First-principles data

According to PBE, GeSiN₂O (space group Cm, monoclinic) ([010] axis strained uniaxially by +1.5%) (remark: doubtful) has a directionally averaged hole effective mass (harmonic mean) of 2.551 m_e. According to HSE06@PBE, laffittite (AgHgAsS₃) has a calculated bandgap of 2.03 eV. As measured, it has an optical gap of 1.9 eV (at an unstated temperature). According to PBE+D3(BJ), CdO (space group P4/nmm) (remark: without LO-TO splitting) has an ω_max(Γ) of 448 cm⁻¹. As measured, CdO (rocksalt, Fm-3m) has a highest zone-centre phonon of 262 cm⁻¹ (infrared measurements). At the MACE-MPA-0 (machine-learned potential) level, Ti4AlSi3 (space group Pm) (-1.6% biaxial strain in the (010) plane) shows an average volume per atom of 14.9 Å3/atom. According to r2SCAN, KCu2TaSe4 (space group Ama2) (+1% biaxial strain in the (010) plane) has an a-axis length of 7.824 Å, a b-axis length of 18.98 Å, a unit cell dimension c of 5.734 Å, a crystallographic density D_x of 5.172 g/cm3, an average nearest-neighbor distance ⟨d_NN⟩ of 2.554 Å and a minimum distance from K to its nearest neighbors of 3.450 Å. In experiments on KCu2TaSe4 (Ama2), a = 7.662, b = 18.829, c = 5.66 Å (diffraction, on the paper's own axes). At the PBE level, galena (PbS) (input structure: Pmmn, No. 59) shows an average volume per atom of 27.5 Å3/atom. In experiments on it, the volume is 25.98 Å³/atom (200 K, diffraction). According to PET-OMat-S (machine-learned potential), Sr3ReH7 (space group P63/mmc) has an average volume per atom of 15.6 Å3/atom. According to rev-vdW-DF2, Cd2Si2As3I3 (space group Cm) (remark: doubtful) has a mean density of states in a window of roughly ±0.2 eV centred on E_F of 0.207 states/eV per atom.